* GaAlNAs [R3m]: TPSS (remark: doubtful: it includes the strain energy of another functional's geometry) E_f -0.25 eV/atom
* MgCdZn2S4 [Pm]: DFT-PBEsol E_f -0.98 eV/atom
* AgNbS3 [R3c]: MACE-MPA-0 (machine-learned potential) E_f -0.47 eV/atom
* Cd6S5Se [P3m1]: DFT (LDA) E_f -0.65 eV/atom
* ErSc [P-6m2]: PET-OMat-S (machine-learned potential) E_f 0.03 eV/atom
* NaCl-type InP: DFT-PBEsol E_f -0.03 eV/atom [lab value: InP (F-43m): formation enthalpy -75 kJ/mol (298 K, thermochemical tables)]
* CaCd2Sb2 [P-3m1]: LAK (remark: doubtful: it includes the strain energy of another functional's geometry) E_f -0.50 eV/atom
* MnFeGe4 [I422]: DFT-r2SCAN (remark: doubtful: it includes the strain energy of another functional's geometry) E_f 0.09 eV/atom
* Ge3C [P3m1]: PET-OMAD-S (machine-learned potential) E_f 0.97 eV/atom
* NbPtS4 [P-3m1]: PBE+D3(BJ) E_f -0.77 eV/atom
* 3R-MoSSe [R3m]: PET-MAD-S 1.6 (machine-learned potential) (remark: doubtful: it includes the strain energy of another functional's geometry) E_f -0.85 eV/atom
* NbSnS2Se2 [P-6m2]: PBE+D3(BJ) E_f -0.55 eV/atom